Formula & Symmetry & Case & Method & Remark & Result & lab value \\
\hline
TaWMo$_6$ & Pm, monoclinic & +0.5% biaxial strain in the (001) plane & AM05 & - & density of states within about 0.2 eV of the Fermi level 0.540 states/eV per atom & - \\
SrCaAl2O6 & P4/mmm & - & DFT-r2SCAN & - & density of states within about 0.2 eV of the Fermi level 0.608 states/eV per atom & - \\
L12 Ni$_3$Ge & Pm$\bar{3}$m, cubic & at 4 GPa & AM05 & doubtful & density of states within about 0.2 eV of the Fermi level 0.478 states/eV per atom & - \\
Ni6AuHg & P-6m2 & - & DFT-PBEsol & - & density of states within about 0.2 eV of the Fermi level 1.413 states/eV per atom; spin polarisation near the Fermi level -65.52 %; largest spin moment on one atom 0.408 μB & - \\
Ni2AuSn & Fm-3m & - & DFT-PBEsol & - & density of states within about 0.2 eV of the Fermi level 0.563 states/eV per atom; mean Fermi velocity 6.297 10⁵ m/s & - \\
NbWSe4 & P-6m2 & - & r2SCAN+rVV10 & - & density of states within about 0.2 eV of the Fermi level 0.439 states/eV per atom & - \\
TiNbCu$_4$ & F$\bar{4}$3m, cubic & - & vdW-DF-cx & - & density of states within about 0.2 eV of the Fermi level 1.648 states/eV per atom & - \\
NbWS4 & P-6m2 & +2% uniaxial strain along [11-20] & DFT-PBE & - & density of states within about 0.2 eV of the Fermi level 0.423 states/eV per atom & - \\
rock-salt YSe & Fm-3m & - & DFT-r2SCAN & - & density of states within about 0.2 eV of the Fermi level 0.495 states/eV per atom; mean Fermi velocity 8.569 10⁵ m/s; shear modulus (Hill average) 35.32 GPa; Young's modulus (Hill average) 93.00 GPa; elastic constant C11 204.7 GPa; elastic constant C12 24.36 GPa & - \\
BaTiTe3 & P63/mmc & - & rSCAN & - & density of states within about 0.2 eV of the Fermi level 0.397 states/eV per atom & - \\
CrReO$_6$ & P4mm, tetragonal & - & TPSS & - & density of states within about 0.2 eV of the Fermi level 0.282 states/eV per atom & - \\
Gd$_2$TiN$_3$ & Immm, orthorhombic & +1% biaxial strain in the (100) plane & DFT-PBEsol & - & density of states within about 0.2 eV of the Fermi level 0.292 states/eV per atom; spin polarisation near the Fermi level -28.67 %; largest spin moment on one atom 6.760 μB; energy relative to the unstrained cell 2.960 meV/atom; mean in-plane stress, positive in tension 3.834 GPa & - \\
Hg2TeS & P4/mmm & - & DFT-r2SCAN & - & density of states within about 0.2 eV of the Fermi level 0.444 states/eV per atom; mean Fermi velocity 6.503 10⁵ m/s & - \\
VSe$_2$ & - & 2D form, -1% uniaxial strain along a shortest lattice vector & DFT-PBE & not the ground state; doubtful & density of states within about 0.2 eV of the Fermi level 0.511 states/eV per atom; spin polarisation near the Fermi level -16.24 %; largest spin moment on one atom 0.691 μB & - \\
RuB2-type OsB$_2$ & - & at 12 GPa & DFT-r2SCAN & - & density of states within about 0.2 eV of the Fermi level 0.184 states/eV per atom; melting point 2316 K & OsB2 (Pmmn) at ambient pressure: melting point 2143 K (Os-B phase diagram study) \\
BiSbSe$_3$ & Immm, orthorhombic & - & DFT (LDA) & - & density of states within about 0.2 eV of the Fermi level 0.500 states/eV per atom & - \\
ReSTe & - & 2D form & DFT-PBE & - & density of states within about 0.2 eV of the Fermi level 0.868 states/eV per atom & - \\
PtSn4 & Ccce & -3.6% biaxial strain in the (001) plane & AM05 & - & density of states within about 0.2 eV of the Fermi level 0.296 states/eV per atom & - \\
Zn3STe2 & I4/mmm & - & DFT-PBEsol & - & density of states within about 0.2 eV of the Fermi level 0.256 states/eV per atom & - \\
Ti$_3$Mn$_3$Sn$_2$ & P$\bar{6}$m2, hexagonal & - & AM05 & - & density of states within about 0.2 eV of the Fermi level 1.103 states/eV per atom; spin polarisation near the Fermi level -8.44 %; largest spin moment on one atom 1.744 μB & - \\
WVN$_2$ & P6$_3$/mmc, hexagonal & +2.4% uniaxial strain along [11-20] & LAK & - & density of states within about 0.2 eV of the Fermi level 0.264 states/eV per atom & - \\
Zr$_2$CoNiSi$_4$ & Pm, monoclinic & - & DFT-PBEsol & - & density of states within about 0.2 eV of the Fermi level 0.348 states/eV per atom & - \\
B2 NiMn & - & - & DFT-PBEsol & - & density of states within about 0.2 eV of the Fermi level 0.777 states/eV per atom; mean Fermi velocity 3.461 10⁵ m/s; spin polarisation near the Fermi level -63.11 %; largest spin moment on one atom 3.333 μB & - \\
Cu$_2$ZnSnO$_4$ & P$\bar{3}$m1, trigonal & +1.5% biaxial strain in the (0001) plane & AM05 & - & density of states within about 0.2 eV of the Fermi level 0.585 states/eV per atom; largest spin moment on one atom 0.000 μB & - \\